In2SnTe (I-42d) by HSE06+D3 -> theoretical minimum direct energy gap 0.54 eV, bandgap calculated with spin–orbit coupling (SOC) 0.32 eV, density ρ 5.70 g/cc, decomposition energy ΔE$_{d}$ (compound minus competing phases) 60 meV/atom
BeCu$_{2}$SiTe$_{4}$ (I$\bar{4}$, #82) by DFT-HSE06 -> theoretical minimum direct energy gap 1.69 eV, bandgap calculated with spin–orbit coupling (SOC) 1.15 eV
spinel MgLu$_{2}$S$_{4}$ by r²SCAN0 -> theoretical minimum direct energy gap 3.89 eV, bandgap calculated with spin–orbit coupling (SOC) 3.83 eV, density ρ 5.08 g/cc, decomposition energy ΔE$_{d}$ (compound minus competing phases) -15 meV/atom
Bi$_{2}$SeS$_{2}$ (R$\bar{3}$m, #166) by DFT-HSE06 -> theoretical minimum direct energy gap 1.41 eV
Ge5Te6 (C2/c) by DFT-HSE06 -> theoretical minimum direct energy gap 0.75 eV, bandgap calculated with spin–orbit coupling (SOC) 0.48 eV
Tm$_{2}$PbS$_{4}$ (Pnma, #62) by DFT-HSE06 (remark: 4f levels left out) -> theoretical minimum direct energy gap 3.20 eV, bandgap calculated with spin–orbit coupling (SOC) 2.73 eV
BiSbTe$_{3}$ (R3m, #160) by DFT-HSE06 -> theoretical minimum direct energy gap 0.64 eV, bandgap calculated with spin–orbit coupling (SOC) 0.06 eV
monoclinic yttrium oxytungstate by DFT-HSE06 -> theoretical minimum direct energy gap 4.89 eV
CrVO4-type InPO4 (Cmcm) by DFT-HSE06 -> theoretical minimum direct energy gap 4.75 eV, bandgap calculated with spin–orbit coupling (SOC) 4.46 eV [expt.: band gap = 4.5 eV (orthorhombic)]
lanthanum silver oxysulfide (P4/nmm, #129) by DFT-HSE06 -> theoretical minimum direct energy gap 2.38 eV
lead tetraborate (Pmn2$_{1}$, #31) by DFT-HSE06 -> theoretical minimum direct energy gap 6.29 eV, density ρ 5.86 g/cc, decomposition energy ΔE$_{d}$ (compound minus competing phases) -35 meV/atom [expt.: density = 5.85 g/cm³]
ZnSiAsP (Cc, #9) by DFT-HSE06 -> theoretical minimum direct energy gap 1.81 eV
c-boron monoarsenide by B3LYP -> theoretical minimum direct energy gap 4.54 eV, density ρ 5.08 g/cc, decomposition energy ΔE$_{d}$ (compound minus competing phases) 74 meV/atom [expt.: smallest direct gap = 4.12 eV (zinc blende, 300 K, spectroscopic ellipsometry), density = 5.22 g/cm³ (zincblende, 300 K)]
magnesium orthogermanate (Cmc2$_{1}$, #36) by r²SCAN0 -> theoretical minimum direct energy gap 6.96 eV, density ρ 4.80 g/cc, decomposition energy ΔE$_{d}$ (compound minus competing phases) 122 meV/atom [expt.: Mg2GeO4 (olivine, Pnma): density = 4.018 g/cm³ (298 K); Mg2GeO4 (spinel, Fd-3m): optical gap = 5.1 eV (film, spectroscopic ellipsometry)]
Al$_{2}$Si$_{2}$O$_{7}$ (C2/c, #15) by DFT-HSE06 -> theoretical minimum direct energy gap 7.19 eV
Sc2TeO6 (P321) by DFT-HSE06 -> theoretical minimum direct energy gap 5.07 eV, bandgap calculated with spin–orbit coupling (SOC) 4.97 eV
zircon-type lutetium(III) phosphate by HSEsol -> theoretical minimum direct energy gap 8.07 eV, density ρ 6.63 g/cc, decomposition energy ΔE$_{d}$ (compound minus competing phases) -177 meV/atom [expt.: band gap = 8.27 eV (approximate value), density = 6.53 g/cm³]
wurtzite ZnS (P63mc) by DFT-HSE06 -> theoretical minimum direct energy gap 3.44 eV [expt.: band gap = 3.91 eV (2H, 2 K, gap at Gamma)]
Ti$_{2}$GdNaO$_{6}$ (Pmn2$_{1}$, #31) by DFT-HSE06 -> theoretical minimum direct energy gap 4.06 eV, bandgap calculated with spin–orbit coupling (SOC) 3.99 eV
TiBa$_{2}$OF$_{6}$ (Cc, #9) by r²SCAN+U+rVV10 -> theoretical minimum direct energy gap 4.74 eV
AgIn2AsTe2 (I-4m2, tetragonal) by HSE06+D3 -> theoretical minimum direct energy gap 0.65 eV, bandgap calculated with spin–orbit coupling (SOC) 0.45 eV, density ρ 6.05 g/cc, decomposition energy ΔE$_{d}$ (compound minus competing phases) 12 meV/atom
Cu2SiTe3 (Cc) by HSEsol -> theoretical minimum direct energy gap 1.10 eV, bandgap calculated with spin–orbit coupling (SOC) 0.77 eV, density ρ 5.87 g/cc, decomposition energy ΔE$_{d}$ (compound minus competing phases) -5 meV/atom [expt.: Cu2SiTe3 (cubic): density = 5.47 g/cm³ (possibly tetragonal)]
lithium metaborate (I$\bar{4}$2d, #122) by DFT-HSE06 -> theoretical minimum direct energy gap 9.29 eV [expt.: LiBO2 (P21/c): optical gap = 7.56 eV (vacuum-UV transmission cutoff)]
quartz-type boron arsenate by DFT-HSE06 -> theoretical minimum direct energy gap 6.67 eV
M'-lutetium orthotantalate (P2/c, #13) by DFT-r2SCAN -> theoretical minimum direct energy gap 4.96 eV
Ta$_{2}$Mg$_{3}$O$_{8}$ (I4$_{1}$/a, #88) by DFT-HSE06 -> theoretical minimum direct energy gap 5.96 eV
chalcopyrite copper gallium ditelluride (I$\bar{4}$2d, #122) by HSE06+D3 -> theoretical minimum direct energy gap 1.58 eV, density ρ 6.15 g/cc, decomposition energy ΔE$_{d}$ (compound minus competing phases) -46 meV/atom [expt.: band gap = 1.18 eV (chalcopyrite), density = 5.99 g/cm³ (chalcopyrite)]
In$_{2}$GeS (I$\bar{4}$2d, #122) by DFT-HSE06 -> theoretical minimum direct energy gap 0.69 eV
CdHgMg$_{2}$S$_{4}$ (I$\bar{4}$2m, #121) by DFT-HSE06 -> theoretical minimum direct energy gap 2.63 eV
Ag$_{2}$S$_{3}$ (Fdd2, #43) by DFT-HSE06 -> theoretical minimum direct energy gap 2.23 eV, bandgap calculated with spin–orbit coupling (SOC) 2.21 eV, density ρ 4.04 g/cc, decomposition energy ΔE$_{d}$ (compound minus competing phases) 59 meV/atom
CaSnAs$_{2}$O$_{8}$ (C2/m, #12) by DFT-HSE06 -> theoretical minimum direct energy gap 4.40 eV, bandgap calculated with spin–orbit coupling (SOC) 4.30 eV
Ga$_{3}$Os (P4$_{2}$/mnm, #136) by DFT-HSE06 -> theoretical minimum direct energy gap 1.48 eV, bandgap calculated with spin–orbit coupling (SOC) 1.14 eV